Computed values

monoclinic TaVTe$_4$ (P2/m, #10), two-dimensional (2D) nanosheet, 2L by LDA → net moment 0.1 μB/atom
FeRu, (110) thin film, thickness of about 8 Å, with substitution of the outermost Ru by Ni by LDA → net moment 1.8 μB/atom
cubic CeB$_6$ (Pm-3m, #221) by PBEsol → net moment 0.1 μB/atom
RuCo, (001) thin film, thickness of about 12 Å, with substitution of the outermost Ru by Al by optB88-vdW → net moment 0.2 μB/atom
Fe2CuNi (P4/mmm) by PBE → net moment 1.5 μB/atom
monoclinic NiNaO$_2$ by optB88-vdW → net moment 0.2 μB/atom
CeTe, (110) thin film, thickness of about 8 Å, with substitution of the outermost Ce by Y by LDA → net moment 0.2 μB/atom
hexagonal CuNi (P-6m2, #187) by optB88-vdW (remark: doubtful) → net moment 0.1 μB/atom
orthorhombic CrYO$_3$(001) surface, slab thickness = 7.8 Å by PBEsol (remark: not the ground state) → net moment 0.6 μB/atom
tetragonal Al$_4$Eu (I4/mmm, #139) by PBE → net moment 1.4 μB/atom; vs experimental value: saturation moment per atom = 1.4 μB (tetragonal BaAl4-type, single crystal, 1.8 K, magnetisation isotherms up to 7 T)
hexagonal PtNi(11-20) surface (P-6m2, #187), slab thickness = 5.4 Å by PBEsol → net moment 0.5 μB/atom
monoclinic Ni$_2$CoRu (Cm, #8) by PBEsol → net moment 0.5 μB/atom
tetragonal PdCoFe$_2$(110) surface (P4/mmm, #123), slab thickness = 7.8 Å by PBE → net moment 2.0 μB/atom
half-Heusler NiMnAs by LDA → net moment 1.3 μB/atom
CdCoC2O6 (R-3) by LDA+U → net moment 0.3 μB/atom
hexagonal NiCsCl$_3$ (P6$_3$/mmc, #194) by r²SCAN → net moment 0.4 μB/atom
VO$_2$, (100) thin film, thickness of about 11 Å, with substitution of the outermost O by S by LDA → net moment 0.2 μB/atom
orthorhombic VTaMoNbS$_8$ (Pmmm, #47) by PBE → net moment 0.1 μB/atom
trigonal VFe$_2$N$_3$ (P3m1, #156) by PBEsol → net moment 0.1 μB/atom
orthorhombic NiFeB$_2$(010) surface (Pmc2$_1$, #26), slab thickness = 3.9 Å by r²SCAN → net moment 0.5 μB/atom
tetragonal NiFe$_2$Ru(110) surface (P4/mmm, #123), slab thickness = 4.2 Å by AM05 → net moment 1.8 μB/atom
orthorhombic VTi$_3$O$_8$ (C222, #21) by PBEsol → net moment 0.1 μB/atom
tetragonal MnYSi(100) surface (P4/nmm, #129), slab thickness = 9.7 Å by PBEsol → net moment 0.6 μB/atom
rhombohedral NiPd(11-20) surface (R-3m, #166), slab thickness = 6.6 Å by PBEsol → net moment 0.5 μB/atom
rhombohedral GaVO$_3$ (R-3, #148) by vdW-DF2 → net moment 0.4 μB/atom
monoclinic MnTaSi$_4$(100) surface (C2/m, #12), slab thickness = 7.8 Å by PBEsol → net moment 0.2 μB/atom
VPBr (P63mc), sheet, 1 layer by PBE+D3(BJ) → net moment 0.1 μB/atom
V$_2$ClF$_2$Br$_3$, two-dimensional (2D) nanosheet by r2SCAN+rVV10 → net moment 0.5 μB/atom
CoFe$_2$O$_3$, (001) thin film, ca. 13 Å thick by PBEsol → net moment 1.8 μB/atom
trigonal Mo$_2$FeRbO$_8$(10-10) surface (P-3m1, #164), slab thickness = 4.9 Å by PBEsol+U → net moment 0.4 μB/atom
rhombohedral NiPtK$_4$(11-20) surface (R-3m, #166), slab thickness = 8.0 Å by PBEsol (remark: doubtful: the smearing may have much effect on the result) → net moment 0.0 μB/atom
MnPdGe (P-62m) by PBE → net moment 1.1 μB/atom; vs experimental value: net moment = 1.17 μB/atom (at 6 K)